According to MACE-MPA-0 (machine-learned potential), CoNiSi2 (P21) (+1% uniaxial strain along [001]) has a V/N of 11.0 Å³/atom.

At the PBEsol level, CdSnSbBi (R3m, no. 160) (-0.75% biaxial strain parallel to (0001)) shows a V/N of 35.3 Å³/atom.

According to AM05, wurtzite CuCl (P63mc) has a V/N of 19.2 Å³/atom. In the lab, it shows a volume of 21.25 Å³/atom (diffraction).

At the PET-OMAD-S (machine-learned potential) level, SnGeSiN4 (Pm) shows a V/N of 13.0 Å³/atom.

According to CHGNet 0.3.0 (machine-learned potential), NiAg (P4/mmm, no. 123) (uniaxial strain ∥ [001]: -2.4%) has a V/N of 14.4 Å³/atom.

At the PBE level, GaIn3Se4 (I-42m, no. 121) shows a V/N of 28.0 Å³/atom.

According to PBEsol, anatase-type SnO2 has a V/N of 13.7 Å³/atom. Measurements on SnO2 (P42/mnm) find a volume of 11.92 Å³/atom (diffraction).

According to PBEsol, WY2O6 (Ccce, no. 68) has a V/N of 12.6 Å³/atom. As measured, WY2O6 (P212121) has a volume of 12.98 Å³/atom (diffraction).

According to rev-vdW-DF2, Pt4Se7Te (Cm, no. 8) (-0.8% biaxial strain parallel to (001)) has a V/N of 21.0 Å³/atom.

At the PBE+U level, BaCuMnF7 (C2/c) shows a V/N of 14.4 Å³/atom.

At the PBEsol level, Al3Zr4C6 (P6_3/mmc, no. 194) shows a V/N of 12.1 Å³/atom.

At the SevenNet-0 (machine-learned potential) level, InCuO (Aem2) (-2% uniaxial strain along [100]) shows a V/N of 17.2 Å³/atom.

At the PET-OMat-S (machine-learned potential) level, Al3Ni9C (P4/mmm, no. 123) (-2.4% biaxial strain parallel to (001)) shows a V/N of 10.8 Å³/atom.

According to AM05, RbSr3AsSe2 (P4/mmm) (-2% biaxial strain in the (001) plane) has a V/N of 35.0 Å³/atom.

At the PBEsol level, WTaGe2Si2 (C2/m, no. 12) shows a V/N of 14.6 Å³/atom.

At the PBEsol level, TaVWN3 (Amm2) (+1.2% uniaxial strain along [001]) shows a V/N of 9.8 Å³/atom.

At the MACE-MPA-0 (machine-learned potential) level, SnGe3 (P6_3mc, no. 186) (-0.5% biaxial strain parallel to (0001)) shows a V/N of 26.2 Å³/atom.

At the PBEsol level, Na2PbClF6 (Fm-3m) shows a V/N of 20.6 Å³/atom.

According to SCAN, GeSi3O8 (C2, no. 5) (+1.2% biaxial strain parallel to (001)) has a V/N of 14.5 Å³/atom.

At the PBEsol level, NbLi2SbO6 (R3, no. 146) shows a V/N of 11.2 Å³/atom.

At the optB88-vdW level, Mo2S3Se (P3m1) shows a V/N of 19.0 Å³/atom.

At the SevenNet-0+D3(BJ) (machine-learned potential) level, boehmite (HAlO2) (Cmc2_1, no. 36) shows a V/N of 7.9 Å³/atom. In experiments on it, the volume is 8.16 Å³/atom (diffraction).

At the PET-OMAD-S (machine-learned potential) level, Cd4S3Se (C2/m) (-1% biaxial strain in the (001) plane) shows a V/N of 20.1 Å³/atom.

According to PBEsol, ReCr3Si4 (R3, no. 146) has a V/N of 12.3 Å³/atom.